DFT results

According to r2SCAN+SOC, the (112̄0) surface of RhIrMg₄Ge₂ [P6̄m2] (slab thickness = 10.7 Å) has a density of states within about 0.2 eV of the Fermi level of 0.428 states/eV per atom. At the PBEsol level, a (010)-cut slab of CuSr₂Ge₂ (~9 Å thick, indexed on the ordered crystal's axes) shows a density of states within about 0.2 eV of the Fermi level of 0.593 states/eV per atom. At the vdW-DF3-opt2 level, the (100) surface of Ga₄CuRh₃ [I4/mmm] (slab thickness = 10.1 Å) shows a density of states within about 0.2 eV of the Fermi level of 0.498 states/eV per atom. At the HSE06 level, Sr2Au3Ag [Cm] shows a density of states within about 0.2 eV of the Fermi level of 0.269 states/eV per atom. At the r²SCAN level, the (001) surface of Mo2VO6 [P42/mnm] (8.3 Å film) (remark: doubtful: the cell's symmetry or starting geometry may have kept it from a lower structure) shows a density of states within about 0.2 eV of the Fermi level of 0.200 states/eV per atom, a spin polarisation near the Fermi level of 22.44 % and a largest spin moment on one atom of 1.329 μB. According to TM, the (100) surface of RhAs [Pnma] (slab thickness = 8.4 Å) has a density of states within about 0.2 eV of the Fermi level of 0.628 states/eV per atom. According to r²SCAN, U₂AsN₂ [P3̄m1] has a density of states within about 0.2 eV of the Fermi level of 0.592 states/eV per atom, a spin polarisation near the Fermi level of 99.99 % and a largest spin moment on one atom of 1.306 μB. Experimentally, U2AsN2 (P-3m1) has an ordered moment of 1.6 μB (for U, 4 K, neutron diffraction). According to OFR2, PtIrW₂ [P4/mmm] has a density of states within about 0.2 eV of the Fermi level of 0.576 states/eV per atom and a mean Fermi velocity of 4.969 10⁵ m/s. According to r²SCAN, RuCuGa2 [P4/mmm] has a density of states within about 0.2 eV of the Fermi level of 0.283 states/eV per atom and a mean Fermi velocity of 6.830 10⁵ m/s. According to LDA, the (110) surface of Y2CuTe [Cmcm] (7.9 Å film) has a density of states within about 0.2 eV of the Fermi level of 1.122 states/eV per atom. At the r²SCAN level, the (100) surface of Ni₂Hf₂Mg [P4/mbm] (slab thickness = 10.8 Å) shows a density of states within about 0.2 eV of the Fermi level of 0.759 states/eV per atom. According to r²SCAN, a (110)-cut slab of Sn (approximately 8 Å thick, with Bi on the outermost Sn sites) has a density of states within about 0.2 eV of the Fermi level of 0.416 states/eV per atom.